First-principles data

At the r2SCAN level, zirconium monosulfide (P4/nmm) (biaxial ε∥ = -3%, (110) plane) shows an a of 3.564 angstrom, a c-axis lattice parameter of 5.394 angstrom, a mass density of 5.982 g/cm³, a nearest-neighbor distance averaged over all atoms of 2.540 angstrom, a shortest S–neighbor distance in the first coordination shell of 2.540 angstrom and a longest S–neighbour distance in the first coordination sphere of 2.752 angstrom. In experiments on unstrained ZrS (P4/nmm), a = 3.55, c = 6.31 Å (diffraction). At the r2SCAN level, RuIrNi₂Al₄ (Pmm2) (biaxial ε∥ = +0.75%, (001) plane) shows a longest Ir–neighbour distance in the first coordination sphere of 3.005 angstrom and a strain perpendicular to the (001) plane of -0.555 %. According to r2SCAN, ZrCu₆Al (P4/mmm) has a bulk modulus of 140 GPa. According to PBEsol, Fe₂Co₃Pd₄ (C2/m) has a cell volume per atom of 12.7 Å3/atom. According to HSEsol, CrB-type scandium monosilicide has a N(E) within ~0.2 eV of EF of 0.386 states/eV per atom and an average electron speed at the Fermi level of 6.043 10⁵ m/s. At the MS-PBEl level, Co2CuPtNi2Si6 (Pm) shows a N(E) within ~0.4 eV of EF of 0.451 states/eV per atom. At the r2SCAN level, Nb₇Sn (I4/mmm) (biaxial ε∥ = +1.2%, (110) plane) shows an a of 4.689 angstrom, a c-axis lattice parameter of 13.60 angstrom, a mass density of 8.549 g/cm³, a nearest-neighbor distance averaged over all atoms of 2.850 angstrom, a shortest Nb–neighbor distance in the first coordination shell of 2.815 angstrom and a longest Nb–neighbour distance in the first coordination sphere of 3.597 angstrom. According to PBEsol, CoPTe (P2₁3) has a me* of 1.63 m₀. According to HSE06, MgSnGeO₅ (C2/c) has a computed E_gap of 3.92 eV. According to r2SCAN, Zr₂PtNiSi₂ (R3m) has a computed direct band gap of 1.405 eV. At the PBEsol level, KAlTe₂ (C2/c) shows a bulk modulus of 14 GPa. According to SevenNet-0 (machine-learned potential), Cs₂NaNF₆ (Fm-3m) has a cell volume per atom of 16.3 Å3/atom. According to HSE06, Ti₂STe₃ (Pm) has a computed E_gap of 0.00 eV. According to HSE06, Ca2Si3O8 (C2/m) (+0.5% biaxial strain in the (001) plane) has a photon energy at which the absorption coefficient reaches 10 μm⁻¹ of 8.017 eV, a reflectance R at λ = 589 nm of 6.670 %, a RI at 589 nm of 1.696, an imaginary part of the refractive index at 589 nm of 0.000, a RI at 193 nm of 1.870 and an imaginary part of the refractive index at 193 nm of 0.001. At the r2SCAN level, GaAlSTeSe (P1) shows a cell volume per atom of 26.8 Å3/atom. According to r2SCAN+D3(BJ), C18H10Cl2 (P-1) (at 1 GPa) has a directional harmonic mean hole mass ⟨1/mh*⟩⁻¹ of 2.756 m₀. At the PBEsol level, cinnabar-type mercury(II) telluride (under uniaxial strain of -1.2% in the [0001] direction) shows a cell volume per atom of 29.9 Å3/atom. Measurements on unstrained HgTe (F-43m) find a volume of 33.85 Å³/atom (diffraction). According to r2SCAN+D3(BJ)-ATM, Sc₄CdCu₂Zn (R-3m) (biaxial ε∥ = -0.75%, (0001) plane) has a cell volume per atom of 18.1 Å3/atom. At the HSE06 level, In₂Ga₃Al₃As₈ (P3m1) (P3m1 ordering, 40% unlike pairs) shows a computed direct band gap of 0.999 eV and an E − E(P3m1 order, 20% unlike pairs) of -0.065 meV per atom. At the r2SCAN level, HfTi₄N (C2/c) shows an a of 13.27 angstrom, a b of 5.223 angstrom, a c-axis lattice parameter of 5.687 angstrom, a mass density of 6.709 g/cm³, a nearest-neighbor distance averaged over all atoms of 2.220 angstrom and a conventional unit-cell parameter β of 105.3 degrees. According to r2SCAN+rVV10, RbMnSb (P4/nmm) (constrained to the RbMnBi lattice) has a magnetization M of 0.00 μB/atom. At the PET-OMAD-S+D3(BJ) (machine-learned potential) level, C4S6 (P21/c) shows a cell volume per atom of 16.3 Å3/atom. According to rMS-RPBEl, Sc₆CuTeSe (P-62m) has a N(E) within ~0.4 eV of EF of 1.038 states/eV per atom. According to r2SCAN, BeCd₄Se₅ (I-4) has a cell volume per atom of 26.0 Å3/atom.